{"compound": "SrInGe", "space_group": "Pnma", "system": "+1% uniaxial strain along [100]", "method": "MACE-MPA-0 (machine-learned potential)", "strain energy per atom [meV/atom]": 0.422, "uniaxial stress (tension positive) [GPa]": 0.489}
{"compound": "WMoSe4", "space_group": "P-6m2", "method": "GW (G0W0 from LDA)", "theoretical energy band gap [eV]": 1.08, "experiment": "Mo0.5W0.5Se2 (monolayer, P63/mmc): optical gap = 1.65 eV (monolayer, 12 K, photoluminescence)"}